Computed values

Ba2Bi2O2Te3 [C2/m]
functional: SevenNet-0 (machine-learned potential)
cell volume per atom: 31 Å3/atom

Zn8AlGa [C2/m]
functional: HSE06 hybrid DFT
remark: doubtful: it relaxed to a cell whose proportions differ from the given one's by over 8%
cell volume per atom: 16 Å3/atom

PbSnSeTe [P2/m]
functional: r2SCAN meta-GGA
cell volume per atom: 31 Å3/atom

Cs5CuSb2 [R-3m]
functional: r2SCAN meta-GGA
cell volume per atom: 45 Å3/atom

Cd3Hg2SeS4 [Imm2]
functional: r2SCAN meta-GGA
cell volume per atom: 26 Å3/atom

TlFeSe2 [C2/m]
functional: DFT (PBEsol)
remark: not the ground state; doubtful
cell volume per atom: 23 Å3/atom
experimental value: volume 25.75 Å³/atom (diffraction)

Li2CdSiS4 [I-4]
functional: r2SCAN+D4
cell volume per atom: 21 Å3/atom

Ag5Al3 [C2/m]
functional: DFT (PBEsol)
cell volume per atom: 16 Å3/atom

SnHg3S4 [I-42m]
functional: r2SCAN meta-GGA
cell volume per atom: 28 Å3/atom

SrPdCuGe2 [I-4m2]
functional: PET-OMAD-S (machine-learned potential)
cell volume per atom: 19 Å3/atom

Hf4Ta4Te3Se [I4mm]
functional: rVV10
cell volume per atom: 23 Å3/atom

PuOs2Si2 [I4/mmm]
functional: DFT (PBEsol)
cell volume per atom: 16 Å3/atom